GGA-PBEsol gives SrH2PbO2BrCl (space group Cm, #8) a lowest optical phonon at the zone centre (negative if imaginary) of 50.48 cm⁻¹, a mean electronic relative permittivity of 3.937 and a long-wavelength refractive index (mean over directions) of 1.984.
r²SCAN predicts that monoclinic AlGaO3 (space group C2/m, #12) has a transverse speed of sound in a polycrystal of 4.442 km/s and an elastic Debye temperature of 683.7 K.
HSE06 predicts that CsPtH2 (space group Cmcm, #63) (using the FrPtH2 cell parameters) (remark: doubtful: the k-mesh, or the interpolation on it, may be too coarse) has a density of states within about 0.2 eV of the Fermi level of 0.170 states/eV per atom.
r²SCAN predicts that Co2NiRu5 (space group I4/mmm) has a density of 11.30 g/cm³, a mean distance to the nearest neighbour of 2.557 Å, a lattice constant a of 3.714 Å, a lattice constant c of 14.52 Å, a mean distance from Ni to its 12 nearest neighbours of 2.631 Å and a mean distance from Ru to its 12 nearest neighbours of 2.612 Å.
r²SCAN predicts that K2MgTiTe4 (space group I-42m, #121) has an energy of formation of -1.1 eV/atom.
HSE06+BSE gives YSbO3 (space group R3m, #160) a binding energy of the lowest direct exciton of 0.562 eV, an energy of the lowest bright exciton of 4.432 eV and a refractive index at 589 nm with excitons of 2.106.
GGA-PBEsol predicts that thortveitite (Sc2Si2O7) (space group C2/m) (+2.4% biaxial strain in the (001) plane) has a lowest optical phonon at the zone centre (negative if imaginary) of 133.6 cm⁻¹, a mean electronic relative permittivity of 3.613 and a long-wavelength refractive index (mean over directions) of 1.901. Experiment gives unstrained Sc2Si2O7 (thortveitite, C2/m) a refractive index of 1.756 (single crystal, at 589 nm, least principal value).
PET-MAD-S 1.6 (machine-learned potential) predicts that CuInSn (space group R-3m, #166) has an elastic constant C44 of 24.16 GPa, a Poisson's ratio (Hill average) of 0.353, a longitudinal speed of sound in a polycrystal of 3.434 km/s, a transverse speed of sound in a polycrystal of 1.639 km/s and an elastic Debye temperature of 197.3 K.
HSE06 predicts that YGa4AlN6 (space group P3m1, #156) (remark: doubtful: it includes the strain energy of another functional's geometry) has an energy of formation of -0.8 eV/atom.
LDA gives N (space group P63/mmc, #194) (+3% axial strain in the [11-20] direction) a calculated smallest direct gap of 6.473 eV. Experimentally, N2 (Pa-3) has an optical gap of 8.5 eV (film, 6 K, VUV absorption).
DD-RSH-CAM gives ordered Cd0.25Hg0.25Zn0.5Te (space group Cm, #8) a calculated band gap of 1.5 eV.
r²SCAN gives V2GeN (space group P63/mmc, #194) a density of 6.763 g/cm³, a mean distance to the nearest neighbour of 2.160 Å, a lattice constant a of 2.986 Å, a lattice constant c of 11.99 Å and a mean distance from the V site to its 3 nearest neighbours of 2.007 Å. Experiment gives it a = 2.987, c = 12.257 Å (powder XRD).
HSE06 predicts that Sc2Ir3Zn (space group P-3m1) has a volume of 15 Å³/atom.
HSE06 gives MgInGa4Se8 (space group F-43m, #216) a lowest optical phonon at the zone centre (negative if imaginary) of 49.40 cm⁻¹.
GGA-PBEsol gives Ag3AuO2 (space group R-3m, #166) (remark: without LO-TO splitting) a top optical phonon of 563 cm-1.
mBEEF gives Rh (space group Fm-3m, #225) a density of states within about 0.4 eV of the Fermi level of 1.234 states/eV per atom.
LDA+U gives KLiMgTe2 (space group P3m1) a lowest optical phonon at the zone centre (negative if imaginary) of 58.12 cm⁻¹, a mean electronic relative permittivity of 5.052, a long-wavelength refractive index (mean over directions) of 2.248 and a birefringence (extraordinary less ordinary index) of -0.061.
vdW-DF predicts that La3Y3Zn3AlTl2 (space group Imm2, #44) has an energy of formation of -0.3 eV/atom.
GGA-PBEsol gives Sc2ZrInN (space group P4/mmm, #123) a density of states within about 0.4 eV of the Fermi level of 0.529 states/eV per atom and a highest zone-centre vibration of the computed cell of 523.8 cm⁻¹.
r2SCAN+rVV10 predicts that Ag3VSSe3 (space group R3m, #160) (remark: doubtful) has a mean electron mass of 4.10 m_e.
LDA predicts that ScGe (space group Cmcm, #63) (remark: without LO-TO splitting) has a top optical phonon of 273 cm-1.
PET-OMat-S (machine-learned potential) predicts that ordered BeZn0.5Cd0.5Se2 (space group I-4, #82) has an energy of formation of -0.7 eV/atom.
WC gives ordered Sn0.25Ge0.75Se2 (space group C2, #5) a hole mass (harmonic mean over directions) of 0.369 m_e and an energy of mixing from GeSe2 and SnSe2 in the I-42d structure of 0.420 meV/atom.
LDA predicts that Ba2SiS2Se2 (space group P21/m, #11) (remark: doubtful: it includes the strain energy of another functional's geometry) has an energy of formation of -1.6 eV/atom.